Simulation summary

PbGa2Te4 (space group I-4m2) by r²SCAN+SOC (remark: doubtful: it includes the strain energy of another functional's geometry) -> E_form -0.1 eV per atom
CoPdSi2 (space group P21) by r²SCAN+rVV10 -> density of states within about 0.2 eV of the Fermi energy 0.415 states/eV per atom
hexagonal Bi2Ge2Te5 (space group P-3m1, No. 164) by r²SCAN+rVV10 -> a 4.305 Å, c-axis length 17.48 Å, density 7.108 g/cc, average nearest-neighbor distance 3.013 Å, minimum first-shell distance around Ge 2.984 Å, maximum distance from Ge to its first-shell neighbors 3.003 Å; vs experimental value: a = 4.299, c = 17.335 Å (trigonal, XRD), density = 7.244 g/cm³ (trigonal, calculated from lattice parameters)
CGaSiV (space group P3m1, No. 156) by vdW-DF-cx -> calculated band-gap energy 0.0 eV
Al3InP4 (space group P-43m, No. 215), (001) in-plane biaxial strain of +0.5% by GGA-PBE -> direction-averaged hole mass mh (harmonic mean) 0.348 m₀
MoS8W3 (space group R3m, No. 160), -2.25% biaxial (0001) strain at constant perpendicular cell length by PBE+D3(BJ) (remark: without LO-TO splitting) -> highest optical phonon frequency at Γ 454 cm^-1
Al2NP (space group P3m1, No. 156), pressure: 3 GPa by LDA -> volume change -2.345 %
Fe3O6Ti (space group R3, No. 146), (0001) in-plane biaxial strain of +2% by r²SCAN -> magnetization M 0.4 μB per atom
Fe (space group Fm-3m, No. 225), (110) in-plane biaxial strain of +3% by r²SCAN -> magnetization M 2.6 μB per atom; vs experimental value: unstrained Fe (Im-3m): saturation moment per atom = 2.22 μB (magnetization)
PbCaZr2O6 (space group P4/mmm) by r²SCAN -> me* 0.70 m₀
C5GeSi4 (space group R3m, No. 160), (0001) in-plane biaxial strain of +3% by GGA-PBE -> εzz (z normal to the (0001) plane) -0.531 %
NaAu2Cu2P4 (space group P-3m1) by LDA -> a 3.994 Å, c-axis length 11.93 Å, density 6.730 g/cc, average nearest-neighbor distance 2.315 Å